NiPtCo4Fe4 (Amm2), at p = 10 GPa; PET-OMat-S (machine-learned potential); volume: 10 Å³/atom
NiCuLuBaO5 (P4mm); MACE-MPA-0 (machine-learned potential); volume: 13 Å³/atom
Mg4YLaCa2Si4 (C2/m); MACE-MPA-0 (machine-learned potential); volume: 23 Å³/atom
V6GaN (R-3); DFT (r2SCAN); volume: 13 Å³/atom
SnCdLi2S4 (I-42m); DFT-PBEsol; volume: 22 Å³/atom; vs measured: SnCdLi2S4 (Pmn21): volume 22.48 Å³/atom (296 K, diffraction)
K2NiF4-type dicalcium germanate, (100) biaxial strain, ε = +0.75%; rigid-ion Morse (force field); volume: 12 Å³/atom; vs measured: unstrained Ca2GeO4 (Pnma): volume 14.46 Å³/atom (295 K, diffraction)
C48H20Cl4 (P-1), at p = 2 GPa; PET-MAD-S 1.6+D3(BJ) (machine-learned potential); volume: 9 Å³/atom; vs measured: C48H20Cl4 (P-1) at ambient pressure: volume 10.75 Å³/atom (200 K, diffraction)
NiLuLiSi (F-43m); DFT-PBEsol; volume: 14 Å³/atom
Ru4Pt3 (Imm2); PET-OMat-S (machine-learned potential); volume: 15 Å³/atom
GeTiO3 (P4mm), at p = 4 GPa; SevenNet-l3i5 (machine-learned potential); volume: 13 Å³/atom
BAlN2 (Pca21), (001) biaxial strain, ε = +3%; DFT (r2SCAN); volume: 8 Å³/atom
Hf3PdO (Cmcm); DFT (r2SCAN); volume: 16 Å³/atom
MnCu2AgSe4 (Fmm2); DFT-PBEsol; volume: 21 Å³/atom
Pb3F4Br2 (P-3m1); hybrid DFT (HSE06); volume: 24 Å³/atom
Ti2HfInN4 (P2/m); DFT (r2SCAN); volume: 11 Å³/atom
In2S (diindium sulfide) (Fmm2); CHGNet 0.3.0 (machine-learned potential) (remark: doubtful: it relaxed to a cell whose proportions differ from the given one's by over 8%); volume: 27 Å³/atom